Calculated properties

| compound | space group | system | measured | functional | remark | result |
|---|---|---|---|---|---|---|
| ordered HfS0.5Se0.75Te0.75 | P3m1 | Ta_Hf (site 3 of 4), 1 in 12 | - | MACE-MPA-0 (machine-learned potential) | doubtful: it includes the strain energy of another functional's geometry | ΔE_sub 1.64 eV |
| scheelite-type strontium molybdate | - | - | - | LDA | - | computed min. direct gap 3.554 eV |
| monoclinic potassium chromium trifluoride | - | - | a = 5.807, b = 5.814, c = 8.587 Å (monoclinic perovskite (I112/m), 10 K, I112/m setting, neutron powder diffraction, on the paper's own axes) | PBE | doubtful | lattice parameter a 7.956 Å |
| GeSiN2O (100) surface | P2_1 | 19.2 Å film | - | PBE0@PBE | - | ionisation energy 8.17 eV |